DFT results

| formula | space group | case | theory | remark | result | lab value |
|---|---|---|---|---|---|---|
| orthorhombic PtBaO3 | Cmcm, orthorhombic | - | r²SCAN | - | lowest optical phonon at the zone centre (negative if imaginary) 81.28 cm⁻¹; mean lattice thermal conductivity at 300 K 23.35 W/(m K); mean lattice thermal conductivity at 300 K with a single isotope of each element 23.69 W/(m K) | - |
| orthorhombic SnBePAs | I212121, orthorhombic | - | PBEsol | - | hole mass (harmonic mean over directions) 0.179 m_e; shear modulus (Hill average) 46.65 GPa; Young's modulus (Hill average) 115.2 GPa; Poisson's ratio (Hill average) 0.235; longitudinal speed of sound in a polycrystal 5.358 km/s | - |
| rhombohedral Ga5N2As2Sb | R3m, rhombohedral | - | PBEsol | - | energy of formation 0.00 eV per atom | - |
| Sn2WMoTe8 | P3m1 | - | v2-sregTM | - | density of states within about 0.4 eV of the Fermi level 0.372 states/eV per atom | - |
| tetragonal Mg5S4Se | I4/mmm, tetragonal | - | PBEsol | - | shear modulus (Hill average) 52.43 GPa; Young's modulus (Hill average) 127.7 GPa; elastic constant C11 145.2 GPa; elastic constant C12 41.66 GPa; elastic constant C13 39.61 GPa | - |
| alpha-CO | - | external pressure of 1 GPa | HSE06+D3 | - | calculated band gap 7.72 eV | - |
| Zr2InC | R3m | - | r²SCAN | - | volume 18.4 Å³ per atom | - |
| monoclinic NbTlO4 | P2/c, monoclinic | - | r²SCAN | - | mean electron mass 0.88 electron masses | - |
| trigonal Bi4Cu2Mg2Ba3 | P-3m1, trigonal | - | PET-MAD-S 1.6 (machine-learned potential) | - | elastic constant C44 25.40 GPa; Poisson's ratio (Hill average) 0.242; longitudinal speed of sound in a polycrystal 3.288 km/s; transverse speed of sound in a polycrystal 1.919 km/s; elastic Debye temperature 199.0 K | - |
| tetragonal Ni2AgAu3 | P4/mmm, tetragonal | - | HSE06 | doubtful: the cell isn't fully relaxed | net moment 0.34 μB per atom | - |
| rhombohedral AlGa5InP7 | R3m, rhombohedral | - | r²SCAN | - | energy of formation -0.52 eV per atom | - |
| In3Al2P4Bi | R3m | - | WC | - | volume 26.0 Å³ per atom | - |
| MgZrF6 | R-3 | - | HSE06 | - | calculated band gap 9.22 eV | - |
| tetragonal Pt4CuIr | I422, tetragonal | - | PBEsol | - | resistivity times mean free path, ρλ (along c) 7.449 10⁻¹⁶ Ω m² | - |
| CaCd2O3 | P-3m1 | - | PBEsol+SOC | - | calculated band gap 0.85 eV | - |
| orthorhombic Na3Ba2CaP2Bi | Amm2, orthorhombic | - | r2SCAN+D4 | doubtful | static permittivity 22.9 | - |
| tetragonal Ag2MgCa3 | P4/mmm, tetragonal | - | MS0 | - | density of states within about 0.2 eV of the Fermi level 0.773 states/eV per atom | - |
| W2IrRu | I4/mmm | - | vdW-DF-cx | - | volume 14.8 Å³ per atom | - |
| Sc2SnSiO7 | Cm | on the lattice of Sc2SnGeO7 | HLE16 | - | calculated smallest direct gap 4.282 eV | - |
| hexagonal PdLaSi | P-6m2, hexagonal | under uniaxial strain of -2.4% in the [1-100] direction | vdW-DF-cx | doubtful: it relaxed to a cell whose proportions differ from the given one's by over 8% | volume 21.9 Å³ per atom | - |
| monoclinic AlCuSTe | Cc, monoclinic | (001) plane strained biaxially by +2% | r²SCAN | - | lattice constant a 8.161 Å; lattice constant b 8.161 Å; lattice constant c 6.769 Å; density 4.551 g/cm³; mean distance to the nearest neighbour 2.384 Å; shortest distance from Te to its first shell of neighbours 2.607 Å | - |
| Cu | - | - | r²SCAN | - | volume 11.4 Å³ per atom | volume = 11.49 Å³/atom (180 K, diffraction) |
| trigonal Al3GaSc2P6 | P31m, trigonal | - | r2SCAN+D3(BJ)-ATM | - | hole mass (harmonic mean over directions) 3.408 m_e; highest zone-centre vibration of the computed cell 409.6 cm⁻¹ | - |
| tetragonal GaMnIr2 | P4/mmm, tetragonal | - | MACE-MPA-0 (machine-learned potential) | - | volume 14.1 Å³ per atom | - |
| Ge6SSeTe4 | P3m1 | -2% biaxial strain in the (0001) plane | LC-ωPBE | - | calculated band gap 3.44 eV | - |
| PdPtSn2S8 | P-1 | +1.2% biaxial strain in the (100) plane | SCAN | - | calculated band gap 0.65 eV | - |
| rhombohedral Zn3CdSe2Te2 | R3m, rhombohedral | under uniaxial strain of +2.25% in the [11-20] direction | r²SCAN | without LO-TO splitting | top optical phonon 222 cm⁻¹ | - |
| hcp Au | P63/mmc, hexagonal | hexagonal close-packed starting structure | HISS+SOC | - | calculated band gap 0.00 eV | Au (phase not stated): band gap = 0 eV (a metal, no gap) |
| GaAlN2 | I-42d | -0.75% biaxial strain in the (001) plane | DD-r2SCANH | - | calculated band gap 4.93 eV | - |
| Mg3Zn3S2Se4 | Cm | -1% uniaxial strain along [010] | HSE06 | - | lowest optical phonon at the zone centre (negative if imaginary) 53.66 cm⁻¹ | - |
| hexagonal ZnNiBaH6 | P-6m2, hexagonal | - | r²SCAN | - | density of states within about 0.2 eV of the Fermi level 0.097 states/eV per atom | - |
| IrAgCu3 | Cm | - | SOGGA11 | - | density of states within about 0.2 eV of the Fermi level 0.569 states/eV per atom | - |